HSE06 gives Ag2As2O7 [C2/m] a theoretical least direct gap of 2.16 eV.

r2SCAN predicts that monazite-type europium phosphate has a theoretical least direct gap of 0.37 eV.

HSE06 predicts that Rb3As2Cl9 [P-3m1] has a theoretical least direct gap of 3.06 eV and a theoretical band gap with spin-orbit coupling of 3.04 eV.

GW (G0W0 from r²SCAN) predicts that Zn2InGaO5 [P63/mmc] has a theoretical least direct gap of 3.53 eV, a quasiparticle weight at valence top of 0.77, a quasiparticle weight at conduction bottom of 0.83, a theoretical band gap with spin-orbit coupling of 3.51 eV and a theoretical least direct gap with spin-orbit coupling of 3.51 eV. When it is measured, the band gap is 3.16 eV (powder, diffuse reflectance).

r2SCAN predicts that SrCdP4O12 [P21/c] has a theoretical least direct gap of 5.42 eV.

HSE06 gives Sr3AsN [Pm-3m] a theoretical least direct gap of 1.22 eV and a theoretical band gap with spin-orbit coupling of 1.21 eV.

HSE06 gives NaAgMoBr6 [P-31c] a theoretical least direct gap of 0.97 eV.

HSE06 gives Y3MnO6 [Cmc21] a theoretical least direct gap of 2.95 eV.

GW (G0W0 from r²SCAN) predicts that zirconium molybdate [P-3m1] has a theoretical least direct gap of 5.40 eV, a quasiparticle weight at valence top of 0.74, a quasiparticle weight at conduction bottom of 0.79, a theoretical band gap with spin-orbit coupling of 5.29 eV and a theoretical least direct gap with spin-orbit coupling of 5.35 eV.

HSE06 predicts that TlAsO3 [P-31c] has a theoretical least direct gap of 3.48 eV, a theoretical band gap with spin-orbit coupling of 2.82 eV and a theoretical least direct gap with spin-orbit coupling of 3.32 eV.

HSE06 predicts that K4V2O5S2 [C2/m] has a theoretical least direct gap of 2.94 eV and a theoretical band gap with spin-orbit coupling of 2.79 eV.

r2SCAN predicts that K3Li2RuF9 [P-3m1] has a theoretical least direct gap of 0.66 eV.